formula & space group & system & theory & remark & top optical phonon [cm-1] & experimental value \\
\hline
NaCaCdBi & F-43m & - & PET-OMAD-S (machine-learned potential) & without LO-TO splitting & 163 & - \\
alpha-quartz GeO$_2$ & - & - & r²SCAN & without LO-TO splitting & 944 & highest zone-centre phonon 960 cm⁻¹ (Raman) \\
cubic LaFeO$_3$ & Pm-3m & - & HSE06 & without LO-TO splitting & 621 & LaFeO3 (Pnma): highest zone-centre phonon 642 cm⁻¹ (at 80 K, by Raman scattering, on a powder) \\
MgIr$_2$Sn$_2$ & P-3m1 & +1.5% equibiaxial strain in (11-20), other strain components zero & HSE06 & without LO-TO splitting & 292 & - \\
Hf$_2$ZnGa$_5$ & Cmmm & - & r²SCAN & without LO-TO splitting & 227 & - \\
NbMoPd & P4/nmm & +2% equibiaxial strain in (001) & r²SCAN & without LO-TO splitting & 258 & - \\
MnGa$_2$Al$_6$ & P-62m & - & PBEsol & without LO-TO splitting & 327 & - \\
ZrNi2Ge & P63/mmc & - & PBEsol & without LO-TO splitting & 258 & - \\